Computed values

tetragonal AlIr2TiY (#119) | DFT-PBEsol (remark: without LO-TO splitting) | highest phonon wavenumber at q = 0 (without LO–TO splitting): 360 cm-1
Mo2AlRh (Pmm2) | PET-OMat-S (machine-learned potential) (remark: without LO-TO splitting) | highest phonon wavenumber at q = 0 (without LO–TO splitting): 325 cm-1
tetragonal Rh4VMg3 (#123) | MACE-MPA-0 (machine-learned potential) (remark: without LO-TO splitting) | highest phonon wavenumber at q = 0 (without LO–TO splitting): 315 cm-1
rhombohedral Cu5W (#155) | DFT-r2SCAN (remark: without LO-TO splitting) | highest phonon wavenumber at q = 0 (without LO–TO splitting): 237 cm-1
hexagonal CdBaOPo (#186), ε_biax = +0.75% in the (10-10) plane | DFT-r2SCAN (remark: without LO-TO splitting) | highest phonon wavenumber at q = 0 (without LO–TO splitting): 489 cm-1
cubic AlGaCu (#216) | vdW-DF3-opt2 (remark: without LO-TO splitting) | highest phonon wavenumber at q = 0 (without LO–TO splitting): 259 cm-1
trigonal Zn2CdTe3 (#157) | DFT-PBEsol (remark: without LO-TO splitting) | highest phonon wavenumber at q = 0 (without LO–TO splitting): 185 cm-1
tetragonal Au3Ni (#123), ε_biax = -1.5% in the (001) plane | DFT-PBEsol (remark: without LO-TO splitting) | highest phonon wavenumber at q = 0 (without LO–TO splitting): 221 cm-1
orthorhombic HfY2N (#71) | PET-OMat-S (machine-learned potential) (remark: without LO-TO splitting) | highest phonon wavenumber at q = 0 (without LO–TO splitting): 435 cm-1
monoclinic Sn2Cu2Sr (#12) | DFT-PBEsol (remark: without LO-TO splitting) | highest phonon wavenumber at q = 0 (without LO–TO splitting): 210 cm-1
NbNi3 (Pm-3n) | PET-OMAD-S (machine-learned potential) (remark: without LO-TO splitting) | highest phonon wavenumber at q = 0 (without LO–TO splitting): 368 cm-1
rhombohedral CuMg3Ca2 (#166) | PET-OMAD-S (machine-learned potential) (remark: without LO-TO splitting) | highest phonon wavenumber at q = 0 (without LO–TO splitting): 297 cm-1
orthorhombic ordered Sn0.5Ge0.5S2 (#65) | DFT-PBEsol (remark: without LO-TO splitting) | highest phonon wavenumber at q = 0 (without LO–TO splitting): 363 cm-1
triclinic BeNa2GeSe3S (#1), +1.5% biaxial strain parallel to (001), zero out-of-plane strain | DFT-PBEsol (remark: without LO-TO splitting) | highest phonon wavenumber at q = 0 (without LO–TO splitting): 530 cm-1
wurtzite InAs (#186), [11-20] axis strained uniaxially by -1% | PET-MAD-S 1.6 (machine-learned potential) (remark: without LO-TO splitting) | highest phonon wavenumber at q = 0 (without LO–TO splitting): 211 cm-1; vs experiment: InAs (P63mc): highest zone-centre phonon = 217.2 cm⁻¹ (nanostructure, 78 K, Raman scattering)
trigonal Al3Ga2InAs6 (#156), ε_biax = +4.5% in the (0001) plane | PET-OMAD-S+D3(BJ) (machine-learned potential) (remark: without LO-TO splitting) | highest phonon wavenumber at q = 0 (without LO–TO splitting): 357 cm-1